RPA@r²SCAN predicts that Li6AsP (P-6m2) (remark: doubtful: it includes the strain energy of another functional's geometry) has a ΔE_f of -0.81 eV/atom.
DFT (PBEsol) gives orthorhombic Sn2Pb2SeTe3 (Cmmm) a ΔE_f of -0.35 eV/atom.
vdW-DF2 predicts that Mn3Ir (I4/mmm) (remark: doubtful: it includes the strain energy of another functional's geometry) has a ΔE_f of 0.05 eV/atom.
DFT-LDA predicts that tetragonal Hg2MgSTe2 (I-4m2) has a ΔE_f of -0.39 eV/atom.
PET-OMat-S (machine-learned potential) predicts that triclinic indium aluminum gallium antimonide (InAl2Ga2Sb5) (P1) has a ΔE_f of -0.13 eV/atom.
r2SCAN meta-GGA predicts that orthorhombic molybdenum platinum nickel silicide (MoPt3NiSi7) (Pmm2) has a ΔE_f of -0.32 eV/atom.
DFT-LDA gives BaSb4O6 (P4/mmm) (remark: doubtful: it includes the strain energy of another functional's geometry) a ΔE_f of -1.55 eV/atom.
revTPSS gives tetragonal CaTiO3 (I4/mcm) (remark: doubtful: it includes the strain energy of another functional's geometry) a ΔE_f of -3.17 eV/atom. As measured, CaTiO3 (Pnma) has a formation enthalpy of -1661 kJ/mol (298 K, Kubaschewski's thermochemical tables).
AM05 predicts that trigonal CaYAu2Sn2 intermetallic (P-3m1) has a ΔE_f of -0.76 eV/atom.
r²SCAN+D3(BJ) gives monoclinic ordered W0.5Mo0.5Se2 (Pm) a ΔE_f of -0.68 eV/atom.
rev-vdW-DF2 gives orthorhombic P2S3 (Pnma) a ΔE_f of -0.15 eV/atom. When P2S3 (phase not stated) is measured, the formation enthalpy is -19.2 kcal/mol (298 K).
DFT (PBEsol) predicts that monoclinic Zr2NiGeSi (C2/m) has a ΔE_f of -0.96 eV/atom.
mBEEF predicts that monoclinic ordered Zr0.8Ti0.2S (C2/m) has a ΔE_f of -1.45 eV/atom.
MACE-MPA-0 (machine-learned potential) gives Nb5Ru (P4/mmm) a ΔE_f of -0.14 eV/atom.
SevenNet-0 (machine-learned potential) predicts that tetragonal iron cobalt platinum nitride (FeCo2PtN) (P4/mmm) has a ΔE_f of -0.06 eV/atom.
r2SCAN meta-GGA gives rhombohedral sodium rhodium sulfide (NaRhS2) (R3m) a ΔE_f of -0.94 eV/atom.